DFT results

1. Li2PdSb in F-43m: linear response in r2SCAN electron-phonon mass enhancement parameter λ 0.44
2. Zr6PdAl in Pm-3, cubic: linear response in PBEsol electron-phonon mass enhancement parameter λ 0.75
3. CaRh6P4 in P-6m2, hexagonal: linear response in PBEsol electron-phonon mass enhancement parameter λ 0.57
4. LuTaW4 in F-43m, cubic: linear response in PBEsol electron-phonon mass enhancement parameter λ 0.20
5. SrCd2 in P63/mmc, hexagonal: linear response in PBEsol electron-phonon mass enhancement parameter λ 0.39
6. NaPd3H2 in Cmmm, orthorhombic: linear response in PBEsol electron-phonon mass enhancement parameter λ 0.51
7. NbBeZn in Imma: linear response in PBEsol electron-phonon mass enhancement parameter λ 0.24
8. Sc2ReTc3 in P63/mmc: linear response in PBEsol electron-phonon mass enhancement parameter λ 1.09
9. WCoP2 in P63/mmc: linear response in PBEsol electron-phonon mass enhancement parameter λ 0.44
10. ThTl3 in Pm-3m, cubic: linear response in PBEsol electron-phonon mass enhancement parameter λ 0.40
11. TaNb2C3 in P63/mmc, hexagonal: linear response in PBEsol electron-phonon mass enhancement parameter λ 0.77
12. Pt2CdBi in P-6m2, hexagonal: linear response in PBEsol electron-phonon mass enhancement parameter λ 0.35
13. PtTe in R-3m, rhombohedral: linear response in PBEsol electron-phonon mass enhancement parameter λ 0.46
14. Li2Ge in P-3m1: linear response in PBEsol electron-phonon mass enhancement parameter λ 0.49
15. Li2PdSi in F-43m, cubic: linear response in PBEsol electron-phonon mass enhancement parameter λ 0.43
16. Pb3Bi in Cmcm: linear response in PBEsol electron-phonon mass enhancement parameter λ 1.35; vs measured: Pb0.75Bi0.25 (alloy, amorphous): electron–phonon coupling constant 2.7 (film, tunnelling, superconducting tunneling)
17. NbReSi in P-62m: linear response in PBEsol electron-phonon mass enhancement parameter λ 0.82; vs measured: electron–phonon coupling constant 0.66 (hexagonal ZrNiAl-type, by McMillan's formula, heat capacity and Tc)
18. SrYIr4 in F-43m: linear response in PBEsol electron-phonon mass enhancement parameter λ 1.43
19. cubic ReO3: linear response in PBEsol electron-phonon mass enhancement parameter λ 0.20
20. Mo3Zn in Pm-3n: linear response in PBEsol electron-phonon mass enhancement parameter λ 0.65
21. LiSr2PdH6 in P4/mmm, tetragonal: linear response in r2SCAN electron-phonon mass enhancement parameter λ 0.73
22. Sc2OsIr in Fm-3m: linear response in PBEsol electron-phonon mass enhancement parameter λ 0.17
23. LiTiNbN3 in Imm2, orthorhombic: linear response in r2SCAN electron-phonon mass enhancement parameter λ 0.88
24. Li2AgB2 in R-3m: linear response in PBEsol electron-phonon mass enhancement parameter λ 0.42